{"compound": "CdAlSbTe", "space_group": "Pmn21", "method": "DFT (r2SCAN)", "total magnetic moment per atom [μ_B/atom]": 0.00}
{"compound": "magnesium monofluoride", "space_group": "P4/nmm", "method": "DFT (r2SCAN)", "ΔE_f [eV per atom]": -2.62}
{"compound": "L12 FeNi3", "method": "DFT (r2SCAN)", "ρ [g/cm³]": 8.87, "ΔE vs. competing phases [meV atom⁻¹]": -29, "cohesive energy (E_coh) [eV per atom]": 4.79, "DOS at the Fermi level [per eV per atom]": 0.61}
{"compound": "Ga6S7", "space_group": "P3m1", "method": "DFT (r2SCAN)", "V/N [Å3/atom]": 22.0}
{"compound": "Ba3Si2O4Te3", "space_group": "R3m", "method": "DFT (r2SCAN)", "calculated Kane energy E_P of the lowest direct interband transition [eV]": 0.00}
{"compound": "NiGeSe", "space_group": "P213", "method": "r2SCAN+rVV10", "ρ [g/cm³]": 7.23, "ΔE vs. competing phases [meV atom⁻¹]": 32, "cohesive energy (E_coh) [eV per atom]": 4.21, "DOS at the Fermi level [per eV per atom]": 0.11}
{"compound": "MoGeSi", "space_group": "I4mm", "method": "DFT (r2SCAN)", "ρ [g/cm³]": 7.67, "ΔE vs. competing phases [meV atom⁻¹]": 51, "cohesive energy (E_coh) [eV per atom]": 4.98, "DOS at the Fermi level [per eV per atom]": 0.07}
{"compound": "CaMnNiGe2", "space_group": "P4/nmm", "method": "DFT (r2SCAN)", "square root of the Fermi-surface average of v_F² [10⁵ m/s]": 4.23}
{"compound": "TlYS2", "space_group": "R-3m", "method": "DFT (r2SCAN)", "static ε_r": 23.1}
{"compound": "TiGe", "space_group": "Cmcm", "method": "DFT (r2SCAN)", "ΔE_f [eV per atom]": -0.63}
{"compound": "CsLaNb2O7", "space_group": "P4/mmm", "method": "hybrid DFT (HSE06)", "V/N [Å3/atom]": 15.7, "experimental value": "volume = 15.49 Å³/atom (296 K, diffraction)"}
{"compound": "AcTeBr", "space_group": "Pmmn", "method": "r2SCAN+D4", "remark": "without LO-TO splitting", "top zone-centre optical mode [1/cm]": 137}
{"compound": "LaRhH5", "space_group": "Immm", "method": "r2SCAN+rVV10, from the Fermi surface", "average unscreened plasma frequency [eV]": 3.55}
{"compound": "Li2NiH5", "space_group": "Imm2", "method": "DFT (PBEsol)", "ρ [g/cm³]": 1.92, "DOS at the Fermi level [per eV per atom]": 0.07}
{"compound": "Rh2Pd2Be3Al", "space_group": "P4/mmm", "method": "DFT (r2SCAN)", "ρ [g/cm³]": 8.52, "cohesive energy (E_coh) [eV per atom]": 5.04, "DOS at the Fermi level [per eV per atom]": 0.159}
{"compound": "CdI2-type rhodium ditelluride", "method": "DFT (r2SCAN)", "α_sol (flat surface) [%]": 43, "localized surface plasmon resonance quality factor −ε_1/ε_2 at 633 nm": 0.00, "spectral reflectance at 633 nm [%]": 49, "T_vis (10 nm film) [%]": 24}
{"compound": "CaZnAsH", "space_group": "P4/nmm", "method": "DFT (r2SCAN)", "total magnetic moment per atom [μ_B/atom]": 0.00}
{"compound": "Hf2TiPb", "space_group": "I4/mmm", "method": "DFT (r2SCAN)", "total magnetic moment per atom [μ_B/atom]": 0.00}
{"compound": "RaBe2Cl6", "space_group": "P1", "method": "r2SCAN+rVV10", "ΔE_f [eV per atom]": -2.12}
{"compound": "Ca2BrF2", "space_group": "P4/nmm", "method": "r2SCAN, for the best-conducting or the mean polarisation", "photon energy for an interband contribution of 1 to the imaginary permittivity (light polarized along the best-conducting direction or polarization-averaged) [eV]": 5.25, "E_pl of the lowest plasmon mode (best-conducting or average polarization) [eV]": 1.62}
{"compound": "K2NbO3(OH)", "space_group": "P2/c", "method": "DFT (r2SCAN)", "total magnetic moment per atom [μ_B/atom]": 0.00}
{"compound": "lead hafnate", "space_group": "R3m", "method": "r2SCAN, of the electrons alone, at long wavelengths", "real part of the refractive index": 2.305, "n_max − n_min": 0.037}
{"compound": "Tl2Zr(PO4)2", "space_group": "P-3", "method": "DFT (r2SCAN)", "remark": "without LO-TO splitting", "top zone-centre optical mode [1/cm]": 1136}
{"compound": "Ag2SrSiSe4", "space_group": "I222", "method": "r2SCAN+rVV10", "ΔE_f [eV per atom]": -0.86}